DFT results

PET-OMAD-S (machine-learned potential) run on Pt3HgIn2 (P4/mmm), +4.5% biaxial strain in the (001) plane, other dimensions held finished: energy relative to the unstrained cell = 57.52 meV/atom, mean in-plane stress, positive in tension = 10.52 GPa
DFT-PBEsol run on Na2CuF4 (P21/c), -1.2% (010) biaxial strain finished: net magnetic moment = 0.14 μB/atom
MS0 run on Rh3Zn2In (P4/mmm) (remark: doubtful: the cell isn't fully relaxed) finished: volume = 14.2 Å³/atom
DFT-PBEsol run on CaCu5-type LaNi5 (P6/mmm) finished: volume = 13.7 Å³/atom; vs experiment: volume = 14.42 Å³/atom (diffraction)
LAK run on α-Sn (Fd-3m) finished: volume = 38.0 Å³/atom; vs experiment: volume = 34.19 Å³/atom (diffraction)
rVV10 run on C4H6N4O3Se2 (P-1), at 3 GPa finished: mean electron effective mass = 2.00 m_e
PET-OMAD-S (machine-learned potential) run on HfZrB (P21/m), ordered, space group P21/m, 64% unlike pairs finished: formation energy = -0.53 eV/atom
DFT-HSE06 run on Ag2CuPO4 (P1) finished: volume = 13.3 Å³/atom
optPBE-vdW run on MnAl2 (P4/mmm) finished: elastic constant C12 = 3.03 GPa, elastic constant C13 = 40.95 GPa, elastic constant C33 = 287.1 GPa, elastic constant C44 = 68.35 GPa, largest spin moment on one atom = 1.487 μB, Poisson's ratio (Hill average) = 0.209
MACE-MPA-0 (machine-learned potential) run on Mg2Y6N (Fm-3m), -1.6% biaxial strain in the (001) plane finished: energy relative to the unstrained cell = 2.553 meV/atom, mean in-plane stress, positive in tension = -0.999 GPa
HSE12 run on Hf2ZnAl (Pmmm) finished: bulk modulus = 112 GPa
WC run on Li3Ge (Fm-3m) finished: formation energy = -0.33 eV/atom